Computed values

Q: What does DFT-PBE give for nickel copper gallium antimonide (Ni2Cu9Ga2Sb) (Amm2)?
A: The formation energy is -0.05 eV/atom.

Task: estimate the MACE-MPA-0 (machine-learned potential) result for copper zinc oxide (CuZnO2) (P-6m2) (remark: doubtful: the cell is unstable against strain in DFT).
Answer: shear modulus (Hill average) 22.26 GPa, Young's modulus (Hill average) 63.60 GPa, elastic constant C11 167.3 GPa, elastic constant C12 152.8 GPa, elastic constant C13 126.3 GPa and elastic constant C33 191.7 GPa

Q: What does DFT-PBE give for Li3Bi (P63/mmc) (-2.4% uniaxial strain along [0001], other dimensions held) (remark: doubtful)?
A: The static dielectric constant is 14.3.

Q: What does DFT-PBE give for HfPtGe (F-43m) (on the lattice of TiPtGe)?
A: The Poisson's ratio (Hill average) is 0.355, the longitudinal speed of sound in a polycrystal is 4.830 km/s, the transverse speed of sound in a polycrystal is 2.288 km/s and the elastic Debye temperature is 292.9 K.

Task: estimate the DFT-PBEsol result for Ba2BiTaS6 (Fm-3m).
Answer: lowest optical phonon at the zone centre (negative if imaginary) -113.2 cm⁻¹

Task: estimate the DFT (r2SCAN) result for CoZn intermetallic (P-6m2).
Answer: density of states within about 0.2 eV of the Fermi level 0.651 states/eV per atom, mean Fermi velocity 4.207 10⁵ m/s, spin polarisation near the Fermi level -62.78 % and largest spin moment on one atom 1.832 μB

Q: What does PET-OMat-S (machine-learned potential) give for Au2Ag intermetallic (P63/mmc)?
A: The volume is 18.2 Å³/atom.

Task: estimate the DFT-PBEsol result for PtFe intermetallic (Pm-3m) (on the lattice of CoFe).
Answer: largest spin moment on one atom 2.040 μB
Experimentally, unstrained PtFe (chemically ordered) has an ordered moment of 2.8 μB (for Fe, neutron diffraction).

Q: What does mBJ give for tin scandium tantalum oxide (Sn2ScTaO6) (P4/mmm)?
A: The hole mass (harmonic mean over directions) is 0.521 m_e.

Task: estimate the PW91 result for VCr3Si4 (R3) (+2.4% biaxial strain in the (0001) plane).
Answer: volume 12.9 Å³/atom

Q: What does PET-OMat-S (machine-learned potential) give for zirconium titanium niobium nitride (ZrTi2Nb2N5) (R3m) (+3% shear strain between [0001] and [1-100])?
A: The energy relative to the unstrained cell is 5.038 meV/atom and the shear stress is 5.078 GPa.

Q: What does DFT (LDA) give for ordered In0.5Ga0.5Sb (Cm) (Cm order with 56% unlike pairs)?
A: The energy relative to the Cm order with 39% unlike pairs is -2.746 meV/atom.

Task: estimate the MS2 result for a two-dimensional structure of hafnium sulfide (HfS2) (remark: without LO-TO splitting).
Answer: highest zone-center phonon 329 cm-1

Q: What does DFT-PBEsol give for a sheet of SrBiSe2F?
A: The ionization potential is 5.24 eV.

Task: estimate the DFT-PBE result for ordered AgTa0.5Nb0.5O3 (Cm) (remark: doubtful).
Answer: hole mass (harmonic mean over directions) 1.694 m_e

Task: estimate the DFT (LDA) result for NiSc intermetallic (Pm-3m).
Answer: volume 14.6 Å³/atom
Experimentally, NiSc (Pm-3m) has a volume of 15.94 Å³/atom (diffraction).

Q: What does DFT-PBEsol give for ordered Hg0.5Zn0.5Se0.5Te0.5 (R3m) (-3% biaxial strain in the (10-10) plane)?
A: The lowest optical phonon at the zone centre (negative if imaginary) is 19.74 cm⁻¹.

Task: estimate the DFT (r2SCAN) result for hafnium niobium nitride (HfNbN2) (Cm) (-1% biaxial strain in the (001) plane).
Answer: density of states within about 0.4 eV of the Fermi level 0.293 states/eV per atom, energy relative to the unstrained cell 2.026 meV/atom and mean in-plane stress, positive in tension -4.336 GPa

Task: estimate the HSE06@PBE result for γ-Si3N4 (Fd-3m).
Answer: theoretical smallest direct gap 4.686 eV
Measurements on it find a band gap of 4.8 eV (c (cubic)).

Task: estimate the MACE-MPA-0 (machine-learned potential) result for RuRhCo8 intermetallic (P3m1).
Answer: formation energy 0.07 eV/atom

Task: estimate the DFT (LDA) result for hcp La (P63/mmc) (+3% biaxial strain in the (0001) plane).
Answer: mean Fermi velocity 3.690 10⁵ m/s and mean in-plane stress, positive in tension 1.129 GPa

Q: What does DFT-PBEsol give for SnSiC2 (P3m1)?
A: The elastic constant C13 is 62.21 GPa, the elastic constant C33 is 416.6 GPa and the elastic constant C44 is 93.93 GPa.

Q: What does DFT-PBEsol give for rubidium scandium titanium oxide (RbScTi2O6) (I-42m) (at 5 GPa)?
A: The electron effective mass is 1.26 m_e.

Q: What does DFT-PBEsol give for AgCuAu2Sn2 intermetallic (Cmcm) (+1.2% biaxial strain in the (001) plane) (remark: doubtful)?
A: The energy relative to the unstrained cell is 2.886 meV/atom.